DFT results

monoclinic Rb₂Au₂I₅Cl [Cm] (-1% biaxial strain in the (100) plane) was studied in r2SCAN, where its lattice constant a equals 13.46 Å, its lattice constant b equals 7.954 Å, its lattice constant c equals 8.542 Å, its density equals 5.228 g/cm³, its mean distance to the nearest neighbour equals 2.769 Å and its shortest distance from Cl to its first shell of neighbours equals 2.337 Å.

hexagonal Cs₃K₃CoO₄ [P6₃mc] was studied in PBE+U, where its lattice constant a equals 9.092 Å and its lattice constant c equals 7.229 Å.

orthorhombic RbAg₂FeO₃ [Pnma] was studied in PBE+U, where its lattice constant a equals 6.998 Å, its lattice constant b equals 6.344 Å and its lattice constant c equals 10.26 Å.

Within PBEsol, orthorhombic AuCuSn₈ [C222] is found to have a lattice constant a of 6.429 Å, a lattice constant b of 11.59 Å, a lattice constant c of 6.442 Å, a density of 8.371 g/cm³ and a mean distance to the nearest neighbour of 2.770 Å.

alpha-gallium(III) phosphate (+3.6% biaxial strain in the (0001) plane) was studied in LDA, where its lattice constant a equals 5.005 Å, its lattice constant c equals 10.77 Å, its density equals 3.510 g/cm³, its mean distance to the nearest neighbour equals 1.581 Å, its shortest distance from Ga to its first shell of neighbours equals 1.808 Å and its longest distance from Ga to its first shell of neighbours equals 1.816 Å. In the lab, unstrained GaPO4 (low-quartz, P3121) shows a = 4.899, c = 11.034 Å. In the lab, unstrained GaPO4 (trigonal, P3121) shows a density of 3.567 g/cm³.

BaPbZr2O6 [P4/mmm] (+1.5% uniaxial strain along [110]) was studied in PBEsol, where its lattice constant a equals 4.187 Å, its lattice constant c equals 8.311 Å, its density equals 7.102 g/cm³, its mean distance to the nearest neighbour equals 2.250 Å, its shortest distance from Pb to its first shell of neighbours equals 2.930 Å and its longest distance from Pb to its first shell of neighbours equals 2.991 Å.

orthorhombic MoFeB₂ [Pmc2₁] (-1% biaxial strain in the (100) plane) was studied in PBEsol, where its lattice constant a equals 2.998 Å, its lattice constant b equals 4.283 Å, its lattice constant c equals 5.612 Å, its density equals 7.992 g/cm³, its mean distance to the nearest neighbour equals 1.985 Å and its shortest distance from Mo to its first shell of neighbours equals 2.247 Å.

Within PBEsol, orthorhombic niobium dioxide fluoride (NbO₂F) [Amm2] is found to have a lattice constant a of 3.915 Å, a lattice constant b of 7.619 Å, a lattice constant c of 7.987 Å, a density of 4.012 g/cm³ and a mean distance to the nearest neighbour of 1.903 Å. When NbO2F (Pm-3m) is measured, the density is 4 g/cm³.

Within PBEsol, monoclinic Ag₂GaAlO₄ [C2/m] (at 10 GPa) is found to have a lattice constant a of 11.57 Å, a lattice constant b of 2.846 Å, a lattice constant c of 4.976 Å, a density of 7.638 g/cm³, a mean distance to the nearest neighbour of 2.037 Å and a shortest distance from O to its first shell of neighbours of 1.900 Å.

Within PBE, Ta3WC2N2 [Cm] (+2.4% biaxial strain in the (100) plane) is found to have a lattice constant a of 12.58 Å, a lattice constant b of 3.042 Å, a lattice constant c of 5.272 Å, a density of 14.10 g/cm³, a mean distance to the nearest neighbour of 2.243 Å and a shortest distance from C to its first shell of neighbours of 2.222 Å.

Within PBEsol, ScAlO3 [R32] is found to have a lattice constant a of 5.068 Å, a lattice constant c of 13.57 Å, a density of 3.959 g/cm³, a mean distance to the nearest neighbour of 1.956 Å, a shortest distance from Al to its first shell of neighbours of 1.911 Å and a longest distance from Al to its first shell of neighbours of 1.993 Å. Measurements on ScAlO3 (perovskite, Pnma) find a density of 4.28 g/cm³.

RbAgI2 [P-3m1] was studied in PBEsol, where its lattice constant a equals 4.523 Å, its lattice constant c equals 8.002 Å, its density equals 5.237 g/cm³, its mean distance to the nearest neighbour equals 3.176 Å, its shortest distance from Rb to its first shell of neighbours equals 3.571 Å and its longest distance from Rb to its first shell of neighbours equals 4.001 Å.

Within PBE+U, cubic LiTl₂CrF₆ [Fm3̄m] is found to have a lattice constant a of 8.378 Å.

Within r²SCAN+rVV10, hexagonal GaBP₂ [P6̄m2] is found to have a lattice constant a of 3.601 Å, a lattice constant c of 7.314 Å, a density of 2.880 g/cm³ and a mean distance to the nearest neighbour of 2.079 Å.

monoclinic Cs₂BiSbO₄ [C2] (C2 order with 100% unlike pairs) was studied in PBEsol, where its lattice constant a equals 8.191 Å, its lattice constant b equals 9.481 Å, its lattice constant c equals 5.785 Å, its density equals 5.812 g/cm³ and its mean distance to the nearest neighbour equals 2.268 Å.

monoclinic diarsenic triselenide (As₂Se₃) [C2/m] was studied in PBE+D3(BJ), where its lattice constant a equals 13.23 Å, its lattice constant b equals 3.749 Å, its lattice constant c equals 9.276 Å, its density equals 5.613 g/cm³, its mean distance to the nearest neighbour equals 2.539 Å and its β of the conventional cell equals 96.04 °. As measured, it has a = 13.37, b = 3.73, c = 9.31 Å (powder, diffraction, on the paper's own axes). As measured, As2Se3 (amorphous, glass) has a density of 4.64 g/cm³.